Simulation summary

When Ti2Co7 (Fmmm) is calculated with DFT-r2SCAN, the calculated E_gap is 0.00 eV. When Sr6Cd5 (Immm) is calculated with DFT-r2SCAN, the calculated E_gap is 0.00 eV. When Ba8Nb7ReO28 (Cm) is calculated with DFT-r2SCAN, the calculated E_gap is 1.45 eV. When LaAg(IO3)4 (Cc) is calculated with DFT-HSE06, the calculated E_gap is 3.97 eV. We ran DFT-r2SCAN on Ta6Co16Ge7 (Fm-3m) and found that its calculated E_gap is 0.00 eV. When BaSi(PO4)2 (C2/m) is calculated with DFT-HSE06, the calculated E_gap is 7.40 eV. We ran rev-vdW-DF2 on MgIn2S4 (R-3m) and found that its calculated E_gap is 0.90 eV. When PbSn3Te4 (Pm-3m) is calculated with HSEsol (remark: without spin-orbit coupling), the calculated E_gap is 0.11 eV. We ran r2SCAN+rVV10 on SmBiOS2 (P4/nmm) (remark: 4f levels left out) and found that its calculated E_gap is 0.95 eV. When Nb(NS2)8(AsF6)7F6 (C2/m) is calculated with DFT-HSE06, the calculated E_gap is 3.35 eV. We ran DFT-HSE06 on In3AlP4 (I-42m) and found that its calculated E_gap is 2.00 eV. In the lab, In3AlP4 (alloy, P63mc) shows a band gap of 2.05 eV (nanostructure, 300 K, cathodoluminescence). When Mg2SnO4 (Pbam) is calculated with DFT-HSE06, the calculated E_gap is 4.75 eV.